Calculated properties

compound & symmetry & system & experimental value & functional & calculated energy band gap [eV] \\
\hline
In3As2Sb & Imm2 & - & - & PBEsol & 0.0 \\
RbCsGeI$_{6}$ & F$\bar{4}$3m & - & - & HSE06 & 0.0 \\
Al$_{6}$P$_{5}$As & P3m1 & (0001) plane strained biaxially by +2% & - & PBEsol & 1.3 \\
2H beta-CuCNS & - & - & band gap = 3.6 eV & PBEsol & 1.9 \\
NbTaAl$_{2}$O$_{8}$ & Cm & - & - & PBE & 3.7 \\
Ru$_{4}$SiGe$_{3}$ & R3 & - & - & HSE06 & 0.6 \\
HgCd$_{3}$Se$_{4}$ & P$\bar{4}$3m & - & - & HSE06@PBE & 1.0 \\
4H diamond (C) & - & - & C (phase not stated): band gap = 5.3 eV & PBE0 & 7.0 \\
KSe$_{3}$I & R3m & - & - & LDA & 0.8 \\
AgSbSe$_{2}$ & P3m1 & at 2 GPa & AgSbSe2 (Fm-3m) at ambient pressure: band gap = 0.58 eV (298 K) & AM05 & 0.4 \\
W$_{4}$SeS$_{7}$ & R3m & +1% biaxial (0001) strain at constant perpendicular cell length & - & LDA & 0.9 \\
Co$_{4}$BC & I422 & ferromagnetic & - & PBEsol & 0.0 \\
InSc$_{2}$N$_{3}$ & P$\bar{3}$m1 & - & - & PW91 & 1.1 \\
antifluorite Be$_{2}$C & - & ε_[110] = +3%, uniaxial & - & GW (G0W0 from PBE) & 1.7 \\
TaSi4C3Ge2 & P3m1 & at 0.5 GPa & - & LDA & 0.0 \\
YSc5N6 & P2/m & - & - & HSE06 & 0.9 \\
Ga$_{3}$LuO$_{6}$ & Cm & - & - & WC & 2.1 \\
WMoS4 & P-3m1 & - & WMoS4 (alloy, P63/mmc): band gap = 1.4 eV (photoluminescence at ambient conditions) & LDA & 0.8 \\
Bi$_{3}$SbSeTe$_{5}$ & Pm & - & - & r2SCAN+rVV10 & 0.4 \\
rock-salt SrTe & Fm$\bar{3}$m & ε_[001] = +1.2%, uniaxial & unstrained SrTe (Fm-3m): smallest direct gap = 3.6 eV (optical spectroscopy) & HSE06 & 2.6 \\
tetragonal TiPbO$_{3}$ & P4mm & - & - & HSE06 & 2.9 \\
Ga$_{2}$Te$_{2}$ClI & - & free-standing 2D crystal, in-plane ε$_{xx}$ = ε$_{yy}$ = +1.5% & - & HSE03 & 2.4 \\
In2Sb2SeS2Te3 & - & sheet, on the lattice of Bi2Sb2SeS2Te3 & - & HSEsol & 0.0 \\
Ga$_{2}$InLuO$_{6}$ & P$\bar{3}$m1 & lattice fixed to that of ScInGa$_{2}$O$_{6}$ & - & PBE & 2.3 \\
Sn$_{2}$Au$_{3}$Co$_{3}$ & R3m & - & - & WC & 0.0 \\
GeSb$_{2}$Te$_{4}$ & I$\bar{4}$m2 & - & - & HSE06 & 0.0 \\
Ge4SSe2Te & Pm & +1% biaxial strain in the (001) plane & - & r2SCAN+rVV10 & 0.9 \\
Al$_{2}$In$_{2}$P$_{3}$Sb & Pm & - & - & HSE06 & 0.7 \\
SnHg$_{2}$Se$_{2}$Te & I4/mmm & - & - & LDA & 0.0 \\
SiGeC$_{2}$ & P$\bar{6}$m2 & (10$\bar{1}$0) plane strained biaxially by -2.25% & - & LDA & 1.3 \\
ZrSc$_{2}$As$_{2}$S$_{2}$ & Pmmm & (010) plane strained biaxially by +1.5% & - & LDA & 0.0 \\
Pb2HfZrO6 & P4/mmm & - & - & PBEsol & 2.3 \\